Computed values

| crystal | symmetry | method | result | experiment |
|---|---|---|---|---|
| tetragonal AgGaSnSiP$_4$ | P$\bar{4}$2c, tetragonal | Boltzmann equation in r²SCAN | coherence fraction κ$_C$/(κ$_P$ + κ$_C$) at 300 K from r2SCAN BTE calculations 0.58 %; max/min LTC anisotropy at 300 K (DFT-r2SCAN + BTE) 1.17; 300 K lattice thermal conductivity (LTC) in the lowest-κ direction from r2SCAN Boltzmann transport calculations 13.15 W/m-K; mean fractional phonon linewidth at T = 300 K from r²SCAN Boltzmann transport calculations 0.82 %; r2SCAN BTE lattice thermal conductivity at 300 K, averaged over x, y and z 14.60 W/m-K; direction-averaged κ$_L$ (r2SCAN, 300 K, 50 nm grains) 3.2 W/m-K | - |
| orthorhombic CsBaP | Pbcn, orthorhombic | Boltzmann equation in r²SCAN+rVV10 | coherence fraction κ$_C$/(κ$_P$ + κ$_C$) at 300 K from r2SCAN BTE calculations 23.42 %; max/min LTC anisotropy at 300 K (DFT-r2SCAN + BTE) 1.21; 300 K lattice thermal conductivity (LTC) in the lowest-κ direction from r2SCAN Boltzmann transport calculations 0.58 W/m-K; mean fractional phonon linewidth at T = 300 K from r²SCAN Boltzmann transport calculations 2.70 %; average κ$_{lat}$ (r2SCAN+vdW, 300 K) 0.66 W/m-K | - |
| orthorhombic ordered InAs$_{0.25}$P$_{0.75}$ | Pmn2$_1$, orthorhombic | Boltzmann equation in r²SCAN+rVV10 | coherence fraction κ$_C$/(κ$_P$ + κ$_C$) at 300 K from r2SCAN BTE calculations 0.30 %; max/min LTC anisotropy at 300 K (DFT-r2SCAN + BTE) 1.11; 300 K lattice thermal conductivity (LTC) in the lowest-κ direction from r2SCAN Boltzmann transport calculations 34.71 W/m-K; mean fractional phonon linewidth at T = 300 K from r²SCAN Boltzmann transport calculations 0.61 %; average κ$_{lat}$ (r2SCAN+vdW, 300 K) 36.8 W/m-K | - |
| L21 Fe$_2$VAl | - | Boltzmann equation in r²SCAN | coherence fraction κ$_C$/(κ$_P$ + κ$_C$) at 300 K from r2SCAN BTE calculations 0.16 %; max/min LTC anisotropy at 300 K (DFT-r2SCAN + BTE) 1.00; 300 K lattice thermal conductivity (LTC) in the lowest-κ direction from r2SCAN Boltzmann transport calculations 89.46 W/m-K; mean fractional phonon linewidth at T = 300 K from r²SCAN Boltzmann transport calculations 0.16 %; κ$_l$,avg at T = 300 K (r²SCAN) 89.46 W/m-K | thermal conductivity = 26 W/(m K) (polycrystal, 300 K, less the electrons' part, laser flash and 3-omega) |
| BiTeBr | P3m1 | Boltzmann equation in r²SCAN+rVV10 | coherence fraction κ$_C$/(κ$_P$ + κ$_C$) at 300 K from r2SCAN BTE calculations 1.00 %; max/min LTC anisotropy at 300 K (DFT-r2SCAN + BTE) 3.79; 300 K lattice thermal conductivity (LTC) in the lowest-κ direction from r2SCAN Boltzmann transport calculations 0.80 W/m-K; mean fractional phonon linewidth at T = 300 K from r²SCAN Boltzmann transport calculations 2.40 %; average κ$_{lat}$ (r2SCAN+vdW, 300 K) 2.28 W/m-K | thermal conductivity = 1.3 W/(m K) (295 K, less the electrons' part, experimental lattice part) |
| gamma-indium(III) selenide | - | Boltzmann equation in r²SCAN+rVV10 | coherence fraction κ$_C$/(κ$_P$ + κ$_C$) at 300 K from r2SCAN BTE calculations 12.14 %; max/min LTC anisotropy at 300 K (DFT-r2SCAN + BTE) 1.03; 300 K lattice thermal conductivity (LTC) in the lowest-κ direction from r2SCAN Boltzmann transport calculations 1.24 W/m-K; mean fractional phonon linewidth at T = 300 K from r²SCAN Boltzmann transport calculations 2.99 %; r2SCAN BTE lattice thermal conductivity at 300 K, averaged over x, y and z 1.27 W/m-K; direction-averaged lattice thermal conductivity κ$_L$ for 20 nm grains at 300 K from dispersion-corrected r2SCAN 0.470 W/m-K | In2Se3 (α): thermal conductivity = 1.05 W/(m K) (300 K) |
| monoclinic aluminum sulfide | Cc, monoclinic | Boltzmann equation in r²SCAN | coherence fraction κ$_C$/(κ$_P$ + κ$_C$) at 300 K from r2SCAN BTE calculations 1.21 %; max/min LTC anisotropy at 300 K (DFT-r2SCAN + BTE) 1.60; 300 K lattice thermal conductivity (LTC) in the lowest-κ direction from r2SCAN Boltzmann transport calculations 8.22 W/m-K; mean fractional phonon linewidth at T = 300 K from r²SCAN Boltzmann transport calculations 0.83 %; κ$_l$,avg at T = 300 K (r²SCAN) 10.0 W/m-K | - |
| orthorhombic Rb$_2$ZnAlAs$_2$Br | Cmme, orthorhombic | Boltzmann equation in r²SCAN | coherence fraction κ$_C$/(κ$_P$ + κ$_C$) at 300 K from r2SCAN BTE calculations 11.72 %; max/min LTC anisotropy at 300 K (DFT-r2SCAN + BTE) 3.15; 300 K lattice thermal conductivity (LTC) in the lowest-κ direction from r2SCAN Boltzmann transport calculations 0.50 W/m-K; r2SCAN average phonon linewidth-to-frequency ratio at 300 K 2.8 %; r2SCAN BTE lattice thermal conductivity at 300 K, averaged over x, y and z 1.15 W/m-K | - |
| Sr3LaBi3 | C2 | Boltzmann equation in r²SCAN+rVV10 | coherence fraction κ$_C$/(κ$_P$ + κ$_C$) at 300 K from r2SCAN BTE calculations 12.23 %; max/min LTC anisotropy at 300 K (DFT-r2SCAN + BTE) 1.07; 300 K lattice thermal conductivity (LTC) in the lowest-κ direction from r2SCAN Boltzmann transport calculations 1.19 W/m-K; mean fractional phonon linewidth at T = 300 K from r²SCAN Boltzmann transport calculations 1.58 %; r2SCAN BTE lattice thermal conductivity at 300 K, averaged over x, y and z 1.23 W/m-K | - |
| Mg2PbAs2 | Pnma | Boltzmann equation in r²SCAN+rVV10 | coherence fraction κ$_C$/(κ$_P$ + κ$_C$) at 300 K from r2SCAN BTE calculations 8.00 %; max/min LTC anisotropy at 300 K (DFT-r2SCAN + BTE) 2.32; 300 K lattice thermal conductivity (LTC) in the lowest-κ direction from r2SCAN Boltzmann transport calculations 1.09 W/m-K; mean fractional phonon linewidth at T = 300 K from r²SCAN Boltzmann transport calculations 2.50 %; average κ$_{lat}$ (r2SCAN+vdW, 300 K) 1.65 W/m-K | - |
| Cu2InAlSe4 | I-4 | Boltzmann equation in r²SCAN | coherence fraction κ$_C$/(κ$_P$ + κ$_C$) at 300 K from r2SCAN BTE calculations 2.14 %; max/min LTC anisotropy at 300 K (DFT-r2SCAN + BTE) 1.04; 300 K lattice thermal conductivity (LTC) in the lowest-κ direction from r2SCAN Boltzmann transport calculations 5.07 W/m-K; mean fractional phonon linewidth at T = 300 K from r²SCAN Boltzmann transport calculations 2.41 %; κ$_l$,avg at T = 300 K (r²SCAN) 5.1 W/m-K | - |